formula, space group, case, functional, remark, result, experiment
wurtzite ZnS, -, -, GGA-PBEsol, -, hole effective mass mh* harmonically averaged over directions 0.438 mₑ; Hill-averaged shear modulus GH 33.78 GPa; Young's modulus (Voigt–Reuss–Hill average) 88.65 GPa; c11 126.4 GPa; c12 59.89 GPa, "hole mass 1.4 m_e (along c, top), shear modulus 33.3 GPa (single crystal), Young's modulus 87.3 GPa (single crystal), C11 124 GPa (single crystal, ultrasonic), C12 66.3 GPa"
TiRuNiAl, P4mm, -, GGA-PBEsol, -, bulk elastic modulus 200 GPa, -
A15-type V3Ge, -, -, LAK, doubtful: it includes the strain energy of another functional's geometry, ΔEf -0.32 eV per atom, "formation enthalpy -141.2 kJ/mol (cubic, 298 K)"
Nb3Sb, Pm-3n, P = 6 GPa, GGA-PBEsol, doubtful, density of states N(E) averaged over approximately EF ± 0.2 eV 0.455 states/eV per atom, -